Calculated properties

Q: What does DFT-PBE give for the (100) surface of rutile WO2 (P42/mnm) (5.0 Å film)?
A: The mean NN distance is 1.949 Å, the slab thickness between the outermost nuclei is 5.147 Å and the shortest interatomic contact is 1.948 Å.

Task: estimate the DFT (LDA) result for the (10-10) surface of wurtzite CdO (P63mc) (9.3 Å film).
Answer: ionization potential (IP) 5.93 eV

Task: estimate the PET-MAD-S 1.6 (machine-learned potential) result for titanium (Cmcm, #63).
Answer: volume per atom 17.4 A^3/atom
In experiments on Ti (P63/mmc), the volume is 17.64 Å³/atom (diffraction).

Q: What does PET-OMat-S (machine-learned potential) give for TiMoCu<sub>2</sub> (Pmn2<sub>1</sub>, #31)?
A: The E<sub>form</sub> is 0.15 eV atom⁻¹.

Q: What does SCAN give for the (100) surface of GeSi5 (Imm2) (5.8 Å film, hydrogen-capped) (remark: doubtful: it includes the strain energy of another functional's geometry)?
A: The surface formation energy with respect to the bulk and H<sub>2</sub> molecules is 0.155 J/m2.

Task: estimate the WC result for the (100) face of TaNiAl<sub>2</sub> (I-4m2, #119) (t<sub>film</sub> = 7.5 Å) (remark: doubtful: it includes the strain energy of another functional's geometry).
Answer: surface energy per unit area 2.00 J/m2

Q: What does DFT-PBEsol give for tetragonal spinel nickel(II) chromite?
A: The average DOS within approximately ±0.4 eV of the Fermi level is 0.510 states/eV per atom, the spin polarization near the Fermi level is 96.94 % and the largest on-site spin moment is 2.635 μB.
As measured, NiCr2O4 (Fddd) has an ordered moment of 1.83 μB (for Ni, 2 K, neutron powder diffraction).

Q: What does PET-MAD-S 1.6 (machine-learned potential) give for SnGeSi<sub>4</sub> (Imm2, #44)?
A: The polycrystalline shear modulus in the Voigt-Reuss-Hill approximation is 45.03 GPa, the Hill-averaged Young's modulus is 112.5 GPa, the Poisson's ratio (Hill) is 0.249, the estimated Vickers hardness (empirical correlation) is 6.800 GPa, the aggregate compressional wave velocity V<sub>P</sub> is 6.022 km s⁻¹ and the transverse sound velocity v<sub>t</sub> of the polycrystalline aggregate is 3.483 km s⁻¹.

Task: estimate the revPBE result for Zr replacing La in NaCl-type lanthanum monoarsenide (1 out of 27) (remark: doubtful: it includes the strain energy of another functional's geometry).
Answer: substitution energy 1.15 eV

Task: estimate the DFT-PBE result for BaPbTi<sub>2</sub>O<sub>6</sub> (Imm2, #44).
Answer: calculated maximum gap around the Fermi energy 2.520 eV and calculated energy gap between occupied and unoccupied states 2.520 eV

Q: What does DFT-PBE give for the (001) face of cotunnite-type calcium difluoride (t<sub>film</sub> = 10.4 Å)?
A: The ionization potential (IP) is 7.69 eV.
Measurements on CaF2 (Fm-3m) find an ionisation energy of 11.96 eV (printed as work function, counted from valence band top).

Task: estimate the DFT-PBEsol result for the (11-20) face of CoPdNi (P3m1, #156) (t<sub>film</sub> = 5.2 Å).
Answer: average DOS within approximately ±0.2 eV of the Fermi level 1.229 states/eV per atom, spin polarization near the Fermi level -76.84 % and largest on-site spin moment 1.978 μB